Ir₆WMoGe₈ (R3); r²SCAN; formation energy from the elements: -0.09 eV per atom
NiCo₅Ir (Cmmm); GGA-PBEsol; volume: 11.0 Å³ per atom
Sc₂Na₂SbCl₅ (I4/mmm), at 1 GPa; rev-vdW-DF2; density of states within about 0.2 eV of the Fermi energy: 0.353 states/eV per atom
lanthanum polonide (Fm3̄m); optB88-vdW; density of states within about 0.2 eV of the Fermi energy: 0.846 states/eV per atom; average Fermi velocity: 5.392 10⁵ m/s; VRH shear modulus G: 18.20 GPa; Hill Young's modulus EH: 48.78 GPa; stiffness matrix element C11: 132.2 GPa; stiffness matrix element C12: 10.15 GPa
C₂H₉N₅S₇ (P1̄); r2SCAN+D3(BJ) (remark: doubtful); hole effective mass (harmonic mean over directions): 2.735 mₑ
CoAuCuBi3 (P-3m1), on the lattice of CoAuCuSn3; SG4; density of states within about 0.4 eV of the Fermi energy: 0.530 states/eV per atom
CuPd₅ (P4/mmm); PET-OMAD-S (machine-learned potential); volume: 14.0 Å³ per atom
Ni₃Co₃Ru₂Ta₂Ti₂ (P1); r2SCAN+rVV10 (remark: doubtful: it includes the strain energy of another functional's geometry); formation energy from the elements: -0.19 eV per atom
Cd2Be4Se3Te3 (P3m1); HSE; computed band gap: 1.28 eV
Ti2Cr3 (I4/mmm); MS-B86bl; density of states within about 0.2 eV of the Fermi energy: 1.394 states/eV per atom
Hf3TiFe8 (R3m), -1.5% biaxial strain in the (10-10) plane; PET-OMat-S (machine-learned potential); volume: 13.4 Å³ per atom
In₅Cu₂Ag (Cm), (001)-plane biaxial strain: -0.8%; r2SCAN+SOC (remark: doubtful: the k-mesh, or the interpolation on it, may be too coarse); density of states within about 0.2 eV of the Fermi energy: 0.315 states/eV per atom
Nb5Mo4 (P-3m1); TM; volume: 16.7 Å³ per atom
Ga₈Ni₃CoBa₄ (Cm); r²SCAN; formation energy from the elements: -0.42 eV per atom
Au₂PtLa (C2/c), +0.8% uniaxial strain parallel to [100]; GGA-PBEsol; density of states within about 0.2 eV of the Fermi energy: 0.435 states/eV per atom; E_strained − E_unstrained: 0.330 meV atom⁻¹; stress along the uniaxial loading direction (positive for tension): 0.615 GPa
MoBi₂O₆ (I4̄2m); PBEsol+SOC (remark: doubtful); hole effective mass (harmonic mean over directions): 3.518 mₑ
Ti₂N₂O (P3̄m1); HSE (remark: doubtful: the cell is unstable against strain in DFT); stiffness matrix element C11: 373.0 GPa; stiffness matrix element C12: 218.0 GPa; stiffness matrix element C13: 158.8 GPa; stiffness matrix element C33: 296.9 GPa; stiffness matrix element C44: 95.69 GPa
sulphur (P2₁/c), at 6 GPa; r2SCAN+D3(BJ); computed min. direct gap: 1.921 eV
calcium thioaluminate (I422), +1.6% uniaxial strain parallel to [100]; GW (G0W0@r2SCAN); computed min. direct gap: 5.623 eV [measured: unstrained CaAl2S4 (Fddd): band gap = 4.63 eV (single crystal, 300 K, optical energy gap)]
CuGaSO (R3m); GGA-PBEsol (remark: without LO-TO splitting); highest optical phonon frequency at Γ: 616 cm^-1
NbSe2Cl2, sheet, +2% uniaxial strain in its plane, at right angles to a shortest lattice vector; HSE; EA: 3.79 eV
V₂SnHf₂Se₁₀ (P3̄m1); r²SCAN; net spin moment: 0.15 μB/atom
CuMnLi₁₄O₉ (P3); r²SCAN; volume: 9.1 Å³ per atom
TaV₂Ge₆ (C222); GGA-PBEsol; formation energy from the elements: -0.27 eV per atom
Fe2S3N (Cc); r2SCAN+rVV10; net spin moment: 0.16 μB/atom
SnAg₂Se₂Te (Cmc2₁), at 1.5 GPa; MACE-MPA-0 (machine-learned potential); volume: 29.4 Å³ per atom
hexagonal close-packed zinc metal; MS2; volume: 14.0 Å³ per atom [measured: volume = 15.21 Å³/atom (diffraction)]
Hg₂Cd₂MgSe₅ (Imm2); HSE; relative energy E_rel (reference: I4̄m2 ordering): 0.418 meV atom⁻¹
La4Ir3Zn (Pmm2), +4.5% uniaxial strain along [100]; GGA-PBEsol; density of states within about 0.2 eV of the Fermi energy: 0.661 states/eV per atom; E_strained − E_unstrained: 8.410 meV atom⁻¹; stress along the uniaxial loading direction (positive for tension): 2.496 GPa
AlGaIn₂S₄ (I4̄); GGA-PBEsol; formation energy from the elements: -0.61 eV per atom
Nb2CoAl3 (R-3m); GGA-PBEsol; volume: 14.5 Å³ per atom
BaSrSbBr (R3m); r²SCAN; Debye temperature from elastic wave velocities: 164.3 K